DFT results

When Ca$_5$GeBr$_{12}$ (C2/m, #12) is calculated with r2SCAN+rVV10 (remark: without LO-TO splitting), the highest Γ-point phonon frequency is 249 cm-1.
When CuNi(CN)$_4$ (Cmcm, #63) is calculated with r2SCAN+rVV10 (remark: without LO-TO splitting), the highest Γ-point phonon frequency is 2267 cm-1. In the lab, it shows a highest zone-centre phonon of 2209 cm⁻¹ (powder, 295 K, Raman).
We ran r2SCAN+U+rVV10 on MoO2 (R3m) (remark: without LO-TO splitting) and found that its highest Γ-point phonon frequency is 736 cm-1. In the lab, MoO2 (monoclinic, P21/c) shows a highest zone-centre phonon of 740 cm⁻¹ (film, Raman spectroscopy).
We ran DFT-r2SCAN on H-type La$_2$Si$_2$O$_7$ (P-1, #2) (remark: without LO-TO splitting) and found that its highest Γ-point phonon frequency is 1012 cm-1.